Calculated properties

## hexagonal FeMnGe2 (P6/mmm), +1% biaxial strain parallel to (0001)
LDA results
cell length a: 4.945 Å
length of lattice vector c: 7.836 Å
volumetric mass density: 7.686 g/cm^3
⟨d_NN⟩: 2.430 Å
distance from germanium to the closest atom in its first coordination shell: 2.419 Å
maximum first-shell bond length around germanium: 2.473 Å

## monoclinic Ti3NbSi2Ge2 (Pm), -1.5% biaxial strain parallel to (001)
PBE results
cell length a: 4.510 Å
unit cell dimension b: 3.583 Å
length of lattice vector c: 7.672 Å
volumetric mass density: 5.866 g/cm^3
⟨d_NN⟩: 2.595 Å
distance from germanium to the closest atom in its first coordination shell: 2.644 Å

## trigonal In3NPAs (P3m1)
PBE results
cell length a: 4.044 Å
length of lattice vector c: 10.07 Å
volumetric mass density: 5.407 g/cm^3
⟨d_NN⟩: 2.408 Å
distance from indium to the closest atom in its first coordination shell: 2.192 Å
maximum first-shell bond length around indium: 2.685 Å

## orthorhombic MnCuAgO3 (Pnna)
PBE+U results
cell length a: 5.759 Å
unit cell dimension b: 5.594 Å
length of lattice vector c: 9.009 Å

## rhombohedral lithium gallium selenide (R3m), Pm chemical order, 50% hetero-pairs
PBEsol results
cell length a: 4.062 Å
length of lattice vector c: 19.64 Å
volumetric mass density: 4.210 g/cm^3
⟨d_NN⟩: 2.384 Å
measured: LiGaSe2 (Pna21): density = 4.24 g/cm³ (single crystal, calculated from X-ray cell)

## W5Mo3 (P2)
r2SCAN results
cell length a: 2.739 Å
unit cell dimension b: 8.967 Å
length of lattice vector c: 5.249 Å
volumetric mass density: 15.78 g/cm^3
⟨d_NN⟩: 2.739 Å
conventional-cell β: 99.94 deg

## Tl6Ti2VF18 (P-3m1)
PBE+U results
cell length a: 11.15 Å
length of lattice vector c: 5.126 Å

## tetragonal RhFeAgF6 (P42nm)
PBE+U results
cell length a: 5.033 Å
length of lattice vector c: 10.04 Å

## monoclinic Ga4InYN6 (Cm), +2.4% biaxial strain parallel to (010)
PBE results
cell length a: 6.002 Å
unit cell dimension b: 9.997 Å
length of lattice vector c: 5.483 Å
volumetric mass density: 5.720 g/cm^3
⟨d_NN⟩: 2.028 Å
distance from yttrium to the closest atom in its first coordination shell: 2.268 Å

## orthorhombic AlB3N4 (Pmm2)
r2SCAN+D3(BJ) results
cell length a: 2.631 Å
unit cell dimension b: 6.698 Å
length of lattice vector c: 4.688 Å
volumetric mass density: 2.320 g/cm^3
⟨d_NN⟩: 1.495 Å

## triclinic Cr2Cu3Li8O10 (P1)
PBE+U results
cell length a: 5.441 Å
unit cell dimension b: 6.604 Å
length of lattice vector c: 7.671 Å

## InAl7 (R-3m)
LDA results
cell length a: 2.895 Å
length of lattice vector c: 56.49 Å
volumetric mass density: 3.690 g/cm^3
⟨d_NN⟩: 2.809 Å

## monoclinic zirconium tetraiodide (P2/c), uniaxially strained by -1.2% along [100]
PBE+D3(BJ) results
cell length a: 7.076 Å
unit cell dimension b: 8.375 Å
length of lattice vector c: 7.000 Å
volumetric mass density: 5.032 g/cm^3
⟨d_NN⟩: 2.778 Å
distance from zirconium to the closest atom in its first coordination shell: 2.714 Å
measured: unstrained ZrI4 (monoclinic, P2/c): density = 4.793 g/cm³

## rhombohedral Al2FeB6 (R-3m)
PBE results
cell length a: 5.159 Å
length of lattice vector c: 9.609 Å
volumetric mass density: 3.929 g/cm^3
⟨d_NN⟩: 1.918 Å

## orthorhombic lithium metagermanate (Cmc21), -0.5% biaxial strain parallel to (010)
PBE results
cell length a: 9.643 Å
unit cell dimension b: 5.547 Å
length of lattice vector c: 4.907 Å
volumetric mass density: 3.404 g/cm^3
⟨d_NN⟩: 1.823 Å
distance from oxygen to the closest atom in its first coordination shell: 1.735 Å
measured: Li2GeO3 (Cmc21): a = 9.634, b = 5.481, c = 4.843 Å (diffraction, on the paper's own axes); unstrained Li2GeO3 (Cmc21): density = 3.5 g/cm³ (single crystal, 293 K, ultrasonic velocity)

## ZrNiAl (P-62m)
PBE results
cell length a: 6.881 Å
length of lattice vector c: 3.529 Å
volumetric mass density: 6.090 g/cm^3
⟨d_NN⟩: 2.587 Å
distance from aluminum to the closest atom in its first coordination shell: 2.458 Å
maximum first-shell bond length around aluminum: 3.028 Å
measured: a = 6.915 Å (X-ray diffraction)